Computed values

- I₆Li₂Sn (space group P3̄1c): DFT-HSE06 calculated Eg 1.40 eV
- CuHf₆N₄ (space group Cmcm): DFT-HSE06 calculated Eg 0.00 eV
- BiEr₅Pt₂ (space group I4/mcm): r²SCAN+rVV10 (remark: 4f levels left out) calculated Eg 0.00 eV
- PbSnTe₂ (space group P4/mmm): DFT-HSE06 calculated Eg 0.28 eV
- beta′-MoO3 (space group P21/c): DFT-HSE06 calculated Eg 2.83 eV; vs experimental value: MoO3 (orthorhombic alpha-MoO3, Pnma): band gap = 3.2 eV
- AsBiCa₃ (space group Pmmn): DFT-HSE06 calculated Eg 1.17 eV
- Ba₇Ga₃₂MgO₅₆ (space group C2): DFT-r2SCAN calculated Eg 2.91 eV
- GaK₃O₈V₂ (space group P3̄m1): DFT-HSE06 calculated Eg 4.98 eV
- Ba₂HgI₆ (space group P2₁/c): r²SCAN+rVV10 calculated Eg 2.02 eV
- As₂Se (space group P3̄m1): r²SCAN+D4 calculated Eg 0.00 eV
- AcGaO₃ (space group Pm3̄m): DFT-HSE06 calculated Eg 4.94 eV
- wurtzite InP (space group P6₃mc), start: r²SCAN: GW (G0W0 from r²SCAN) calculated Eg 1.71 eV; vs experimental value: InP (P63mc): band gap = 1.42 eV (nanostructure, 300 K, photoluminescence)
- orthorhombic BiO₄Ta: DFT-r2SCAN calculated Eg 3.51 eV; vs experimental value: BiO4Ta (phase not stated): band gap = 2.7 eV
- Ba7SrSn8O16 (space group P1): r²SCANh calculated Eg 2.32 eV
- CdY₂ (space group I4/mmm): DFT-r2SCAN calculated Eg 0.00 eV
- TlBi4Cu3W8O32 (space group P-1): DFT-HSE06 calculated Eg 2.40 eV